Calculated properties

With DFT (LDA), we obtain for AgBiSBr2 (Cmcm) a reciprocal of the direction-averaged inverse hole effective mass of 0.633 m_0.
With MACE-MPA-0 (machine-learned potential), we obtain for LuO4Sb (I4_1/a) (remark: doubtful: the cell is unstable against strain in DFT) an elastic stiffness coefficient c11 of 291.0 GPa, an elastic stiffness coefficient c12 of 135.8 GPa, an elastic stiffness coefficient c13 of 81.22 GPa, an elastic stiffness coefficient c33 of 234.4 GPa and an elastic stiffness coefficient c44 of 28.87 GPa.
Calculations on VPt (P4/mmm) (+1.5% biaxial strain in the (100) plane) with vdW-DF2 yield a lowest optical-branch frequency at the BZ center (negative for an imaginary mode) of 120.8 cm⁻¹.
With DFT-PBEsol, we obtain for LiMgSb (P6_3mc) an elastic-constant Debye temperature T_D of 250.8 K.
Calculations on AuCs5O2S (P4/mmm) with LAK (remark: doubtful) yield a reciprocal of the direction-averaged inverse hole effective mass of 1.978 m_0.
Calculations on CuAu-type IrNb (uniaxial strain ∥ [100]: -0.5%) with hybrid DFT (HSE06) yield a volume of 15.6 A^3/atom. When unstrained IrNb (P4/mmm) is measured, the volume is 15.67 Å³/atom (diffraction).
With hybrid DFT (HSE06), we obtain for AgNb4Pd (Cmmm) (at the lattice parameters of Zr4PdAg) a lowest optical-branch frequency at the BZ center (negative for an imaginary mode) of -261.8 cm⁻¹.
With DFT-PBEsol, we obtain for PbSe2Te2Zn3 (Cmm2) a v_t (polycrystal) of 1.560 km s⁻¹ and an elastic-constant Debye temperature T_D of 173.0 K.
Calculations on GeKMgO4Rb (I-4) with BLYP yield a one-third of the trace of the high-frequency dielectric tensor of 2.768, a n_avg (long-wavelength limit, mean over directions) of 1.664 and a birefringence (n_e − n_o) of -0.013.
With DFT (r2SCAN), we obtain for chalcopyrite magnesium silicon diphosphide (at the lattice parameters of CdSiP2) a lowest optical-branch frequency at the BZ center (negative for an imaginary mode) of 133.7 cm⁻¹.
With DFT (r2SCAN), we obtain for rock salt calcium monoselenide (Fm-3m) (uniaxial strain ∥ [111]: +0.5%) a computed lowest direct bandgap of 3.447 eV. Experiment gives unstrained CaSe (NaCl structure, Fm-3m) a smallest direct gap of 4.9 eV (2 K, at X).
Calculations on K2LiScI3Br3 (Cm) with DFT (r2SCAN) yield a Br–neighbour distance averaged over the 2 closest atoms of 2.683 Å and an I–neighbour distance averaged over the 2 closest atoms of 2.971 Å.
Calculations on BCuO2 (C2/m) with N12 yield a computed lowest direct bandgap of 2.225 eV.
Calculations on MgMoCu2 (P4/mmm) with DFT (r2SCAN) yield a volume of 14.1 A^3/atom.
With DFT-PBEsol, we obtain for AlCuTi2 (P4/mmm) (at the lattice parameters of Ti2AlAg) (remark: without LO-TO splitting) a maximum zone-center phonon frequency (no LO-TO splitting) of 316 cm⁻¹.
Calculations on Au2GaY3 (P4/mmm) (+1.5% strain along [100], no Poisson relaxation) with MACE-MPA-0 (machine-learned potential) yield an energy difference ΔE with respect to the unstrained lattice of 1.852 meV/atom and a longitudinal stress in uniaxial tension (+) or compression (−) of 1.657 GPa.